Ru2Ni7PtPd2 (space group I4mm) was studied in DFT-PBEsol, where its ΔE_mix vs. P4/mmm RuPt4Pd and P4/mmm RuNi4Pd equals -13.61 meV per atom, its Poisson's ratio (Voigt–Reuss–Hill average) equals 0.310, its aggregate compressional wave velocity VP equals 5.715 km/s, its aggregate shear-wave velocity VS equals 3.000 km/s and its Debye temperature derived from elastic moduli equals 436.0 K.
Sr3Lu4O9 (space group R32) was studied in BEEF-vdW, where its hole effective mass (harmonic mean over directions) equals 0.996 m₀.
A neutral zirconium antisite on the hafnium site (ZrHf) in rhombohedral HfZrCS (space group R3m, No. 160) (28-atom cell, from the pure elements) was studied in MS-B86bl (remark: doubtful: it includes the strain energy of another functional's geometry), where its formation energy E_f equals -0.06 eV.
A neutral Ga vacancy in Ag2Ga2STe3 (space group C2) (32-atom cell) was studied in hybrid DFT (HSE06), where its calculated widest DOS gap near the Fermi level EF equals 1.210 eV and its calculated electronic gap between occupied and empty levels equals 0.000 eV.
Cs4PtO4 (space group C2/m) was studied in hybrid DFT (HSE06) (remark: doubtful), where its calculated band-gap energy equals 0.93 eV.
Within rev-vdW-DF2, Sr substituting for Ca in CaIr2Sn2 (space group Cmme) (1 in 6) is found to have a density of electronic states g(E) within roughly 0.4 eV on either side of the Fermi level of 0.487 states/eV per atom.
Cs3RbPd2H8 (space group P-4) was studied in DFT (r2SCAN), where its calculated density equals 3.535 g cm⁻³, its mean NN distance equals 2.060 Å, its a equals 6.127 Å, its c-axis lattice parameter equals 8.824 Å, its average distance between Cs and its 8 nearest neighbours equals 3.148 Å and its average distance between Rb and its 8 nearest neighbours equals 3.056 Å.
Within DFT (r2SCAN), orthorhombic Pd3Au4 (space group Immm, No. 71) is found to have an a of 2.901 Å, a cell length b of 3.925 Å and a c-axis lattice parameter of 20.11 Å.
Substitutional aluminum on the gallium site (AlGa) (site 3 of 3) in monoclinic Sr2Ga3 (space group C2/c, No. 15) (1 in 18) was studied in DFT (LDA), where its density of electronic states g(E) within roughly 0.4 eV on either side of the Fermi level equals 0.592 states/eV per atom.
Within PBEsol+DMFT, tetragonal CuMn4GaSe8 (space group I-4m2, No. 119) is found to have a highest long-lived on-site d-electron moment in the paramagnetic (PM) phase of 3.691 μB and a maximum instantaneous local moment of a d shell of 3.853 μB.
Ba5Ga2Bi5 (space group C2/m) was studied in DFT-PBEsol, where its B0 equals 31 GPa.
cubic Sr4O3 (space group P-43m, No. 215) was studied in N12, where its B0 equals 44 GPa.
Within vdW-DF3-opt1, neutral hydrogen at an interstitial site (H_i) in hexagonal YRuP (space group P-62m, No. 189) (27-atom cell) is found to have a density of electronic states g(E) within roughly 0.4 eV on either side of the Fermi level of 0.365 states/eV per atom.
Substitutional phosphorus on the oxygen site (PO) (next to 1 Ag and 3 Ga) in trigonal ordered AgIn0.5Ga0.5O2 (space group P-3m1, No. 164) (1 in 16) was studied in Hartree-Fock, where its total magnetization of the cell equals 1 μB and its largest on-site spin moment equals 0.410 μB.
Within DFT (r2SCAN), the (10-11) surface of MgMn2F6 (space group R-3) (9.2 Å film) is found to have a largest on-site spin moment of 4.332 μB.
A neutral bismuth vacancy (VBi) (site 1 of 2) in orthorhombic Sc4AsBi3 (space group Cmmm, No. 65) (32-atom cell) was studied in DFT (r2SCAN), where its density of electronic states g(E) within roughly 0.4 eV on either side of the Fermi level equals 0.402 states/eV per atom.
Within r2SCAN+D3(BJ), a neutral Se vacancy (site 4 of 5) in Sn3Ge2Se10 (space group P-1) (30-atom cell, from the pure elements) is found to have a formation energy E_f of 1.44 eV.
A (010) slab of orthorhombic Ca3Mg2In3 (space group Immm, No. 71) (7.4 Å film) was studied in DFT-PBEsol, where its calculated band-gap energy equals 0.00 eV.
Within hybrid DFT (HSE06), a (010) slab of monoclinic BeCuGaSe3 (space group Cm, No. 8) (7.7 Å film) is found to have a conduction band minimum below the vacuum level of 3.36 eV.
tetragonal YbMnSb2 (space group P4/nmm, No. 129) was studied in hybrid DFT (HSE06), where its largest on-site spin moment equals 4.111 μB. Measurements on YbMnSb2 (orthorhombic Pnma) find an ordered moment of 3.17 μB (single crystal, for Mn, single-crystal neutron diffraction).
A (111) slab of cubic magnesium methanide (Mg2C) (space group Fm-3m, No. 225) (9.4 Å film) was studied in PET-OMAD-S (machine-learned potential), where its surface energy per unit area equals 0.93 J/m^2.
Within vdW-DF2, a neutral lanthanum vacancy (VLa) (3-fold site) in rhombohedral La3P2 (space group R-3m, No. 166) (35-atom cell, P-rich) (remark: doubtful: it includes the strain energy of another functional's geometry) is found to have a formation energy E_f of 0.10 eV.
A (11-20) slab of trigonal Rb2LiRhH6 (space group P-3m1, No. 164) (8.9 Å film) was studied in hybrid DFT (HSE06), where its distance between the top and bottom atomic planes of the slab equals 8.168 Å and its minimum nearest-neighbour distance equals 1.638 Å.
A (110) slab of L21 HfPd2Al (9.0 Å film) was studied in AM05 (remark: doubtful: it includes the strain energy of another functional's geometry), where its surface energy per unit area equals 1.78 J/m^2.